Calculated properties

Within optB86b-vdW, orthoferrite YFeO₃ is found to have a computed least direct gap of 0.49 eV. When YFeO3 (Pnma) is measured, the band gap is 2.6 eV (n-type). Within B3LYP, BaZnP₂O₇ (space group P-1) is found to have a computed least direct gap of 6.56 eV. Within HSE06, cubic perovskite CaTiO₃ is found to have a computed least direct gap of 3.93 eV. Experiment gives CaTiO3 (orthorhombic perovskite, Pnma) a smallest direct gap of 3.5 eV (Gamma-Gamma, approximate). Within HSE06, Na2WO4 (space group Fd-3m) is found to have a computed least direct gap of 6.71 eV. Within revPBE+D3, CsBi₄Te₆ (space group C2/m) is found to have a computed least direct gap of 0.45 eV. When it is measured, the band gap is 0.1 eV (approximate value). Sc3CrO6 (space group R-3) was studied in B3LYP, where its computed least direct gap equals 5.11 eV. KY(TeO₃)₂ (space group Pnma) (on the r2SCAN structure) was studied in DD-RSH-CAM with spin-orbit coupling, where its computed least direct gap equals 5.70 eV. Within B3LYP, monoclinic Ga₂S₃ (space group Cc) is found to have a computed least direct gap of 2.95 eV. In experiments on it, the band gap is 3.2 eV. Within SCAN, BiMnO₃ (space group C2/c) is found to have a computed least direct gap of 0.25 eV. Experimentally, it has a band gap of 0.9 eV (monoclinic distorted perovskite, powder, soft X-ray emission and absorption). Within HISS, skutterudite CoAs₃ (space group Im-3) (on the r2SCAN structure) is found to have a computed least direct gap of 0.99 eV. As measured, it has a band gap of 0.25 eV (skutterudite, approximate). Cs2Hg3I8 (space group Cm) (on the r2SCAN+rVV10 structure) was studied in an optimally tuned hybrid with spin-orbit coupling, where its computed least direct gap equals 3.47 eV. Ba₆SbB₃S₁₂ (space group P2₁/c) (on the r2SCAN+rVV10 structure) was studied in LC-ωPBE, where its computed least direct gap equals 8.14 eV. Within r2SCAN-L, ZrGeTe₄ (space group Cmc2₁) is found to have a computed least direct gap of 0.66 eV. Within HSEsol, NaYbS₂ (space group R-3m) is found to have a computed least direct gap of 2.16 eV. marcasite-type RuAs₂ was studied in PBE+D3, where its computed least direct gap equals 0.82 eV. PtSe2 (space group P-3m1) was studied in B3LYP (remark: it relaxed far from the starting structure), where its computed least direct gap equals 2.44 eV. ilmenite NaBiO₃ (on the r2SCAN structure) was studied in HISS, where its computed least direct gap equals 3.34 eV. Within HSE06, Cu₂ZnSnS₄ (space group I-4) is found to have a computed least direct gap of 1.43 eV. 3R-CuInO₂ was studied in B3LYP, where its computed least direct gap equals 2.77 eV. Within HSEsol, NdFeO3 (space group Pnma) (remark: 4f levels left out) is found to have a computed least direct gap of 3.52 eV. Experimentally, it has an optical gap of 2.06 eV (orthorhombic). Within DD-RSH-CAM with spin-orbit coupling, BaCuSF (space group P4/nmm) (on the r2SCAN structure) is found to have a computed least direct gap of 3.74 eV. When it is measured, the band gap is 3.2 eV (optical measurement). Within HISS, stannite-type Cu₂CoSnS₄ (on the r2SCAN structure) is found to have a computed least direct gap of 2.00 eV. Within PBE0, iseite (Mn₂Mo₃O₈) is found to have a computed least direct gap of 3.44 eV. Within r2SCANh, Zn₃In₂S₆ (space group P3m1) (on the r2SCAN+rVV10 structure) is found to have a computed least direct gap of 0.80 eV. In experiments on it, the band gap is 2.8 eV (optical absorption).